{"formula": "HfWO₅", "sg": "C2/c", "xc": "hybrid DFT (HSE06)", "magnetic moment per atom [Bohr magnetons per atom]": 0.00}
{"formula": "Dy₃MoO₇", "sg": "C222₁", "xc": "DFT (r2SCAN)", "mean atomic volume [Å³/atom]": 13.0}
{"formula": "Bi₂MgTe₄", "sg": "R-3m", "xc": "hybrid DFT (HSE06)", "calculated E_gap [eV]": 0.98}
{"formula": "Hf₄SiC₂", "sg": "Cmcm", "xc": "DFT (r2SCAN)", "enthalpy of formation [eV/atom]": -0.90}
{"formula": "MgFeGaO₄", "sg": "P4₁22", "case": "neutral O-site vacancy, O-rich", "xc": "r2SCAN+U", "formation enthalpy [eV]": 5.22}
{"formula": "Ba₄Mo₃O₁₀", "sg": "I4/mmm", "case": "neutral Mo-site vacancy, Mo-rich", "xc": "DFT (r2SCAN)", "formation enthalpy [eV]": 1.51}
{"formula": "hemimorphite (Zn₄Si₂O₇(OH)₂·H₂O)", "xc": "DFT (r2SCAN)", "enthalpy of formation [eV/atom]": -1.88, "experiment": "formation enthalpy -3865 kJ/mol for Zn4Si2H4O10, or -2.003 eV/atom (298.15 K, melt solution calorimetry)"}
{"formula": "Mg₂RhIn₅", "sg": "Cmcm", "xc": "DFT (r2SCAN)", "shear modulus [GPa]": 17, "Young's modulus (Y) [GPa]": 47}
{"formula": "Ti2Sn3O10", "sg": "Cmm2", "xc": "hybrid DFT (HSE06)", "calculated E_gap [eV]": 3.59}
{"formula": "Mg₃ZnTe₄", "sg": "I-42m", "xc": "r2SCAN+rVV10", "mean atomic volume [Å³/atom]": 32.2}
{"formula": "Co(H₂PO₂)Cl·H₂O", "sg": "Pbca", "xc": "r2SCAN+rVV10", "enthalpy of formation [eV/atom]": -1.13}
{"formula": "monoclinic Sr₂FeWO₆", "case": "gap: HSE06, wavelength: 589, thickness: 500", "xc": "r2SCAN+U with independent particles and HSE06's gap", "polarization anisotropy of the absorption onset [eV]": 0.27, "absorption coefficient at 589 nm [per μm]": 0.62, "photovoltaic efficiency limit for an absorber thickness of 500 nm [%]": 16.7, "high-frequency dielectric constant ε∞ in the independent-particle approximation": 4.86}